Simulation summary

[r²SCAN] Co2As [Amm2]: mean atomic volume = 12 Å³ per atom; vs experimental value: Co2As (P-62m): volume = 12.40 Å³/atom (diffraction)
[r²SCAN] Sr0.969Cr0.031O [Fm-3m], random alloy: mean atomic volume = 17 Å³ per atom
[r²SCAN] Sr0.938Ru0.062O [Fm-3m], randomly mixed alloy: mean atomic volume = 17 Å³ per atom
[r²SCAN] orthorhombic InAgS2: mean atomic volume = 25 Å³ per atom; vs experimental value: volume = 24.22 Å³/atom (diffraction)
[r²SCAN] ScCu2O4 [I41/a]: mean atomic volume = 10 Å³ per atom
[r²SCAN] Ni3Si0.75Ga0.25 [Pm-3m], randomly mixed alloy: mean atomic volume = 11 Å³ per atom
[r²SCAN] Sc2Ge1.5Si0.5O7 [C2/m], random alloy: mean atomic volume = 12 Å³ per atom
[r²SCAN] Ba3SiO5 [I4/mcm]: mean atomic volume = 17 Å³ per atom; vs experimental value: volume = 16.62 Å³/atom (diffraction)